How well do first-principles methods describe K3AgSn3Se8 (P4/nbm)?

### Density
| source | value | notes |
|---|---|---|
| r2SCAN+rVV10 | 4.6 g/cm³ | calculated |
| r2SCAN meta-GGA | 4.41 g/cm³ | calculated |
| expt. | 4.592 g/cm³ | tetragonal, single crystal, calculated from X-ray cell |

### Band gap
| source | value | notes |
|---|---|---|
| r2SCAN+rVV10 | 1.46 eV | calculated |
| HSE06 hybrid DFT | 2.04 eV | calculated |
| r2SCAN meta-GGA | 1.50 eV | calculated |
| G0W0 with spin-orbit coupling | 2.32 eV | calculated |
| expt. | 1.8 eV | - |